First-principles data

Hf₂WCrN₂ (P4mm) was studied in DFT (PBEsol), where its formation energy equals -1.21 eV per atom.
Ni₂Ga₂N (P4/mmm) was studied in DFT (r2SCAN), where its formation energy equals 0.36 eV per atom.
Within rev-vdW-DF2, HfSiC₂ (Pmm2) is found to have a formation energy of 0.39 eV per atom.
Within PET-MAD-S 1.6 (machine-learned potential), GeSi₇C₈ (P3m1) is found to have a formation energy of -0.25 eV per atom.
GeSi₃O₈ (C2/m) was studied in DFT (r2SCAN) (remark: doubtful: it includes the strain energy of another functional's geometry), where its formation energy equals -2.63 eV per atom.
Within DFT (r2SCAN), ScSn₂ (Fd-3m) is found to have a formation energy of 0.06 eV per atom.
Within MACE-MPA-0 (machine-learned potential), HfVN₂ (P4/mmm) is found to have a formation energy of -1.40 eV per atom.
In experiments on SrPbO3 (Pnma), the formation enthalpy is -949.4 kJ/mol (powder, 298.15 K, isoperibol solution calorimetry in 6M HCl). Within DFT (PBE), strontium plumbate (SrPbO₃) (Cmcm) is found to have a formation energy of -1.72 eV per atom.
In₂Au₃Sb₅ (R3m) was studied in RPBE, where its formation energy equals 0.03 eV per atom.
Within SevenNet-0 (machine-learned potential), GaInO₃ (R-3) is found to have a formation energy of -1.70 eV per atom.
Within PBE+U, Cs3NiF6 (P-1) is found to have a formation energy of -2.63 eV per atom.
Bi₃As₅ (R3m) was studied in MACE-MPA-0 (machine-learned potential) (remark: doubtful: it relaxed to a cell whose proportions differ from the given one's by over 8%), where its formation energy equals -0.01 eV per atom.
Within DFT (PBE), ZrNiGe₂Si₂ (F222) is found to have a formation energy of -0.12 eV per atom.
Within DFT (PBEsol), TiBiAl₂O₆ (R3) is found to have a formation energy of -2.51 eV per atom.
beta-chromium phosphate was studied in DFT (r2SCAN) (remark: not the ground state), where its formation energy equals -2.45 eV per atom.
CuScSn2O6 (Amm2) was studied in DFT (r2SCAN), where its formation energy equals -1.76 eV per atom.
When HgS (F-43m) is measured, the formation enthalpy is -53.6 kJ/mol (metacinnabar, 298 K). beta-mercury sulfide (F-43m) was studied in DFT (PBEsol), where its formation energy equals -0.19 eV per atom.
Within vdW-DF, In₃Ga₃N₄Sb₂ (Cm) is found to have a formation energy of 0.00 eV per atom.
K2AgNiF6 (Fm-3m) was studied in PBE+U, where its formation energy equals -2.38 eV per atom.
Within MACE-MPA-0 (machine-learned potential), Cu₄SiP₁₀ (R3m) is found to have a formation energy of -0.10 eV per atom.
In the lab, ScN (Fm-3m) shows a formation enthalpy of -285 kJ/mol (298 K). Within MACE-MPA-0 (machine-learned potential), scandium nitride (ScN) (P6₃/mmc) (initial space group P-3m1) is found to have a formation energy of -1.68 eV per atom.
Sc₂PbHfO₆ (Pmn2₁) was studied in MACE-MPA-0 (machine-learned potential), where its formation energy equals -3.13 eV per atom.
MoSi₂C₃ (P6₃mc) was studied in DFT (r2SCAN) (remark: doubtful: it includes the strain energy of another functional's geometry), where its formation energy equals 0.03 eV per atom.
Within MACE-MPA-0 (machine-learned potential), antiperovskite MgCo₃C (Pm-3m) is found to have a formation energy of -0.07 eV per atom.